| Formula | Space group | Case | Functional | Remark | Calculated band gap [eV] | measured |
|---|---|---|---|---|---|---|
| Ta<sub>2</sub>NbMo<sub>3</sub> | #123 | - | WC | - | 0.00 | - |
| Ga<sub>8</sub>S<sub>8</sub>TeSe<sub>3</sub> | #25 | - | HSE06 | - | 3.10 | - |
| Mg<sub>2</sub>WPd<sub>9</sub> | #123 | - | HSE06 | - | 0.00 | - |
| Ni<sub>2</sub>In<sub>3</sub>Sn | #224 | - | HSE06 | - | 0.00 | - |
| Al<sub>2</sub>Ga<sub>2</sub>Se<sub>4</sub>TeS | #1 | - | HSE06 | - | 2.69 | - |
| AgInBi | #71 | - | HSE03 | - | 0.00 | - |
| CdIn<sub>2</sub>GeAs<sub>4</sub> | #121 | - | HSEsol | - | 0.29 | - |
| Mn<sub>5</sub>ZnGa<sub>2</sub> (100) surface | #139 | 3.8 Å film | HSE12 | - | 0.00 | - |
| Nb<sub>2</sub>CuSi<sub>2</sub> | #71 | - | PBEsol | - | 0.00 | - |
| Hf<sub>2</sub>IrRhAs<sub>2</sub> | #115 | - | LAK | - | 0.24 | - |
| BaAgZn<sub>2</sub>Ga | #5 | - | MS1 | - | 0.00 | - |
| FePt<sub>4</sub>Zn (110) surface | #123 | 5.8 Å film | HSE06 | - | 0.00 | - |
| Ba<sub>2</sub>SeTe | #59 | - | HSEsol | - | 2.33 | - |
| Zn<sub>4</sub>HfSn<sub>3</sub>O<sub>12</sub> | #2 | - | DSH | - | 4.38 | - |
| MgLaIrSi<sub>2</sub> (100) surface | #119 | 8.2 Å film | HSE03 | - | 0.00 | - |
| NbAu (100) surface | #67 | 3.6 Å film | HSE06 | - | 0.00 | - |
| AsP | P3m1 | sheet, 1 layer | HISS | - | 2.85 | bulk P0.5As0.5 (alloy, Cmce): band gap 0.26 eV (absorption edge from polarised infrared reflection) |
| PbSnPo2 | R-3m | (10-10) surface, 8.0 Å film | optB88-vdW | - | 0.54 | - |
| BaRh<sub>2</sub>Zn (10-10) surface | #166 | 7.7 Å film | HISS+SOC | - | 0.00 | - |
| Sc<sub>3</sub>RhGaAl<sub>2</sub>SnGe | #6 | - | HSE06 | - | 0.00 | - |
| SrRh2Al2 | P4/nmm | (100) surface, 6.5 Å film | LDA | - | 0.00 | - |
| Al<sub>2</sub>S<sub>2</sub>Se | #12 | two-dimensional crystal, 4 layers | HISS | - | 3.40 | - |
| LuAlO<sub>3</sub> perovskite (001) surface | - | 10.2 Å film | HSE06 | - | 4.95 | - |
| Sc<sub>2</sub>LiAgSe<sub>4</sub> | #46 | - | HSE06 | - | 1.54 | - |
| PdNiIn<sub>3</sub> (10-10) surface | #164 | 15.4 Å film | HSE06 | - | 0.00 | - |
| Na2AgCl3 | Immm | - | r²SCAN | - | 3.04 | - |
| Mg<sub>2</sub>PdAu<sub>6</sub> | #12 | - | rev-vdW-DF2 | - | 0.00 | - |
| TiTaGe (001) surface | #139 | 14.1 Å film | HSE06 | - | 0.00 | - |
| M'-GdTaO<sub>4</sub> (010) surface | - | 16.4 Å film | HSE06 | doubtful: the k-points may have missed a band edge, or a crossing of bands | 5.69 | - |
| MgSc<sub>2</sub>N (11-20) surface | #194 | 8.0 Å film | HSE06 | - | 0.00 | - |
| InSb<sub>2</sub>O<sub>4</sub>Cl | #123 | - | HSE12 | - | 2.18 | - |
| PbGe2Br6 | C2/m | sheet, 2 layers | HSE06 | - | 3.12 | - |